[PET-MAD-S 1.6 (machine-learned potential)] Y6ScAlN8 (P2/m, no. 10), +1.5% [100] uniaxial strain: cell volume per atom = 14 Å³/atom
[rVV10] Ge2Ga2Te5 (P-3m1, no. 164), at 2 gigapascals: electronic density of states at the Fermi level N(E_F) = 0.395 states/eV per atom
[PBE] ScAlN2 (P3m1), at 8 GPa: lowest Γ-point phonon frequency excluding acoustic modes (imaginary reported as negative) = 206.5 1/cm, mean clamped-ion dielectric constant = 5.854
[MACE-MPA-0 (machine-learned potential)] WMo5 (C2/m, no. 12), +3% biaxial (100) strain at constant perpendicular cell length: total energy per atom referenced to zero strain = 55.32 meV atom⁻¹, average in-plane stress (tensile positive) = 17.12 GPa
[PBEsol+D3(BJ)] Bi3SbTe6 (Pm), +3% biaxial strain in the (001) plane, other dimensions held (remark: doubtful: the gap is so narrow that the bands may be crossed or inverted): calculated E_g^dir = 0.108 eV
[CHGNet 0.3.0 (machine-learned potential)] NiTe (R3m, no. 160): cell volume per atom = 20 Å³/atom; vs lab value: NiTe (P63/mmc): volume = 18.45 Å³/atom (diffraction)
[GFN1-xTB (tight binding)] ZrSi2N4 (Pm, no. 6): cell volume per atom = 13 Å³/atom
[PBE] zinc-blende AlP, ε_biax = -1.6% in the (111) plane: a = 5.463 angstrom, mass density = 2.362 g/cm^3, average nearest-neighbour interatomic distance = 2.360 angstrom, shortest Al–neighbor distance in the first coordination shell = 2.360 angstrom, distance from aluminum to the furthest atom in its first coordination sphere = 2.381 angstrom, out-of-plane strain normal to (111) = 0.847 %; vs lab value: unstrained AlP (F-43m): a = 5.45 Å (300 K); unstrained AlP (cubic, F-43m): density = 2.4 g/cm³ (300 K)